Simulation summary

* Ag3SbS4 (Cc): DFT (r2SCAN) enthalpy of formation -0.1 eV/atom
* Cu2FeSnS4 (I-42m): DFT (r2SCAN) enthalpy of formation -0.5 eV/atom [measured: formation enthalpy = -417.3 kJ/mol (298.15 K, calorimetry of reaction from binary sulfides)]
* Cs₃Ag₃Bi₂ (P3̄m1): r2SCAN+rVV10 enthalpy of formation -0.2 eV/atom
* PbSiO3 (Pbcm): r2SCAN+rVV10 enthalpy of formation -2.3 eV/atom [measured: PbSiO3 (phase not stated): formation enthalpy = -1145.7 kJ/mol (298 K)]